First-principles data

Experiment gives unstrained BaZr0.5Ti0.5O3 (alloy, Pm-3m) a band gap of 3.3 eV (diffuse reflectance). PBE0+D3(BJ) predicts that ordered BaZr0.5Ti0.5O3 (space group Fm-3m) (uniaxial strain ε = +1.5% along [110]) has a calculated electronic band gap of 4.6 eV.